Computed values

Within HSE06, a slab model of the (001) surface of ZrMnGe (about 14 Å thick, orientation given in the ordered crystal's axes, with tantalum in place of the outermost zirconium) is found to have a computed bandgap energy of 0.00 eV. The (100) surface of IrCuZnGa (I-4m2) (5.7 Å film) was studied in r²SCAN+SOC, where its work function φ equals 4.63 eV. A Si<sub>Sb</sub> center (site 3 of 3) in ordered In<sub>0.5</sub>Ga<sub>0.5</sub>P<sub>0.25</sub>Sb<sub>0.75</sub> (No. 25) (1 out of 12) was studied in SG4, where its computed E<sub>LUMO</sub> − E<sub>HOMO</sub> equals 0.000 eV. Within HSE12s, the (11-20) facet of LaNiCuGa (No. 160) (8.4 Å thick) (remark: doubtful: it includes the strain energy of another functional's geometry) is found to have a surface energy per unit area of 1.22 J/m2. Measurements on undoped RbIO3 (R3m) find an optical gap of 4.0 eV (at an unstated temperature). A P<sub>O</sub> center (2-fold site) in RbIO<sub>3</sub> (No. 31) (1 out of 24) was studied in DD-r²SCANH (remark: doubtful), where its computed largest eigenvalue gap in the neighborhood of the Fermi level equals 3.166 eV. A Ta<sub>Ti</sub> center (site 1 of 3) in Ti<sub>5</sub>Rh<sub>3</sub> (No. 123) (1 out of 20) was studied in PBEsol, where its energy of substitution equals 1.04 eV. Within MACE-MPA-0 (machine-learned potential), the (010) surface of Sr2LuBiO6 (P21/c) (11.9 Å film) is found to have a surface energy per unit area of 1.02 J/m2. The (110) facet of Rb<sub>2</sub>Cu<sub>2</sub>HfTe<sub>4</sub> (No. 12) (11.9 Å thick) was studied in HSEsol (remark: doubtful: it includes the strain energy of another functional's geometry), where its surface energy per unit area equals 0.30 J/m2. Within r2SCAN, a Se<sub>Br</sub> center in a sheet of LaBrI<sub>2</sub> (1 out of 8) is found to have a computed largest eigenvalue gap in the neighborhood of the Fermi level of 1.836 eV and a computed E<sub>LUMO</sub> − E<sub>HOMO</sub> of 0.979 eV. Within r2SCAN, the (101) facet of IrCu (No. 129) (10.1 Å thick) is found to have a mean nearest-neighbour distance of 2.525 Å, a slab thickness between the outermost nuclei of 9.111 Å and a minimum distance between any two atoms of 2.425 Å. Within HSE06, a Zr<sub>V</sub><sup>×</sup> center in Zr<sub>2</sub>V<sub>3</sub>W (No. 166) (pure-element reservoirs, 24-atom supercell) (remark: doubtful: it includes the strain energy of another functional's geometry) is found to have a formation energy of 0.76 eV. A Te<sub>Se</sub><sup>×</sup> center (next to 2 Hf and 1 Ta) in HfTaSe<sub>2</sub>Te<sub>2</sub> (No. 2) (24-atom supercell) was studied in r²SCAN+D3(BJ), where its N(E) within ~0.4 eV of E<sub>F</sub> equals 0.442 states/eV per atom. Within PBEsol, Ag<sub>3</sub>AuIn<sub>8</sub> (No. 72) is found to have a cell volume per atom of 21.8 Å³/atom. Within LDA, the (110) facet of IrIn<sub>2</sub> (No. 225) (11.2 Å thick) (remark: doubtful: it includes the strain energy of another functional's geometry) is found to have a surface energy per unit area of 1.21 J/m2. The (010) facet of Cs<sub>2</sub>WO<sub>2</sub>F<sub>4</sub> (No. 12) (12.3 Å thick) was studied in r2SCAN, where its surface energy per unit area equals 0.23 J/m2. A neutral Re-on-Nb antisite (site 2 of 2) in Nb2WReSe8 (Pmm2) (24-atom cell, from the pure elements) was studied in rVV10, where its formation energy equals 1.06 eV.